Computed values

With HSE, we obtain for YSiHBrF3 (space group Pm) a theoretical bandgap energy of 3.72 eV.

Calculations on the (100) surface of low tridymite (SiO2) (space group Cc, #9) with r²SCAN yield a surface energy γ of 2.27 J m-2. Experiment gives SiO2 (phase not stated) a mean surface energy of 0.287 J/m².

Calculations on Ti2SnO5 (space group Cmcm, #63) with r²SCAN (remark: without LO-TO splitting) yield a highest optical phonon frequency at Γ of 657 cm⁻¹.

Calculations on Mg3BeS4 (space group I-42m, #121) (temperature: 300) with Boltzmann equation in the hybrid HSE06 yield an orientationally averaged κ_ph at T = 300 K from the BTE with HSE06 force constants of 23.55 W/mK, a HSE06 lattice thermal conductivity along the least conductive direction at 300 K of 21.9 W/mK, a ratio of maximum to minimum directional lattice thermal conductivity at 300 K from the Boltzmann transport equation with HSE06 of 1.11, a phonon ⟨Γ/ω⟩ at 300 K (HSE06, BTE) of 0.61 % and a ratio of coherences' conductivity κ_C to total lattice thermal conductivity at 300 K (Boltzmann equation, HSE06) of 0.85 %.

With r2SCAN+U, we obtain for NaPb2Zn2V3O12 (space group I41/acd, #142) a B_0 of 105 GPa.

With r²SCAN, we obtain for Lu3Os (space group Pnma) a formation energy of -0.30 eV atom⁻¹.

Calculations on Sr8LaHf3V6O27 (space group P-31m, #162) with r²SCAN yield a B_0 of 188 GPa.

Calculations on Ra4Ba2Hf5TiO18 (space group C2/m, #12) with r2SCANh yield a theoretical bandgap energy of 3.98 eV.

With r²SCAN, we obtain for Ag6Cd3Sb4Se9S3 (space group R3, #146) a phononic thermal conductivity κ_ph parallel to the crystallographic a axis at 300 K from the BTE at the r2SCAN level of 0.37 W/mK, a κ_lat,b (300 K, BTE, r2SCAN) of 0.37 W/mK, a c-axis phonon thermal conductivity κ_ph at T = 300 K (Boltzmann transport equation, r²SCAN meta-GGA) of 0.36 W/mK, a phonon mean free path at 50% cumulative lattice thermal conductivity at 300 K (BTE, r2SCAN) of 23.9 nm, a Tr(κ_L)/3 of the isotopically pure material at 300 K (BTE, r2SCAN functional) of 0.37 W/mK and a 4-phonon to total scattering rate ratio for heat-carrying modes (phonon BTE, r2SCAN, 300 K) of 29.6 %.

With the Hubbard-I limit (on PBEsol, with multiplets scaled to measurement), we obtain for Tb3HfS6 (space group Pnnm, #58) a valency of the f-element ion within the Hubbard-I approximation of 3 and a Hubbard-I excitation energy for fⁿ → fⁿ⁺¹ + valence-band hole of 4.3 eV.

Calculations on Ta3N (space group R-3c, #167) with r²SCAN yield a formation energy of -0.71 eV atom⁻¹.

With r²SCAN, we obtain for Ruddlesden-Popper Sr3Mn2O7 a crystal density of 5.59 g cm⁻³, a decomposition energy (negative if stable) of 13 meV atom⁻¹ and an atomisation energy per atom of 5.35 eV atom⁻¹.

With r2SCAN+rVV10, we obtain for Sc2Zr2O (space group Fd-3m, #227) a magnetic moment of 0.00 μB per atom.

With GGA-PBEsol, we obtain for MgTcRuB2 (space group Pmc21, #26) a B_0 of 241 GPa.

Calculations on FeRuSi4 (space group Cmce, #64) with r²SCAN yield a formation energy of -0.41 eV atom⁻¹.

With r²SCAN, we obtain for KFe6GeTe2Se6 (space group Imm2, #44) a magnetic moment of 0.00 μB per atom.

With r2SCAN+rVV10, we obtain for the (010) surface of TlGeTe2 (space group P21/c, #14) a surface energy γ of 0.24 J m-2.

Calculations on Ga19P7Se13 (space group Cm, #8) with r2SCAN+rVV10 yield a V/N of 22.9 Å3/atom.

Calculations on the (10-11) surface of Cs6CdIn6Sn6 (space group R-3, #148) with r²SCAN yield a surface energy γ of 0.17 J m-2.

With r²SCAN, we obtain for the (11-21) surface of Sc3B5C (space group P-62m, #189) a surface energy γ of 2.40 J m-2.

With r²SCAN, we obtain for C14 Laves phase CaCd2 a spectral bandwidth of optical hyperbolicity of 0.00 eV, a C* value in CIELAB colour space of 6, a CIELAB lightness of 88, a colour coordinate a* of -5, a color coordinate b* of 4 and a smallest principal value of ħω_p of 4.20 eV.

Calculations on HfTiSi (space group Fmmm, #69) with r²SCAN yield a formation energy of -0.71 eV atom⁻¹.

With HSE, we obtain for LaAlN2 (space group P31, #144) a V/N of 14.4 Å3/atom.

Calculations on PtWO4 (space group Pnma, #62) with r2SCAN+U yield a magnetic moment of 0.00 μB per atom.

Calculations on SrY5P2S4 (space group P-3m1) with r²SCAN yield a shear modulus of elasticity of 56 GPa and a modulus of elasticity in tension of 138 GPa.

Calculations on Li3BiTe (space group I4/mmm, #139) (spin-orbit: if heavy) with the Boltzmann equation for a metal (r2SCAN, scaled by Ziman's formula, with PBEsol's spin-orbit correction) yield a ρ_ph(77 K) from Ziman's formula (r2SCAN, with any SOC correction) of 9.61 μΩ-cm.

With r²SCAN, we obtain for CoFe2Te3 (space group Pmmn) a shear modulus of elasticity of 13 GPa and a modulus of elasticity in tension of 30 GPa.

With r2SCAN+rVV10, we obtain for HfOsTe (space group F-43m) a crystal density of 13.32 g cm⁻³, a decomposition energy (negative if stable) of 290 meV atom⁻¹, an atomisation energy per atom of 6.39 eV atom⁻¹ and a Fermi-level density of states of 0.013 per eV per atom.

With r²SCAN, we obtain for AcPb3 (space group R-3m, #166) a shear modulus of elasticity of 16 GPa and a modulus of elasticity in tension of 42 GPa.

With r2SCAN+rVV10, we obtain for AgGaSi2P4 (space group I-4, #82) a formation energy of -0.25 eV atom⁻¹.

With r2SCAN+rVV10, we obtain for Ba(IO3)2 (space group Cc, #9) a B_0 of 35 GPa.

With HSE, we obtain for Ni2WMoSe4Cl4 (space group P-6m2, #187) a theoretical bandgap energy of 1.50 eV.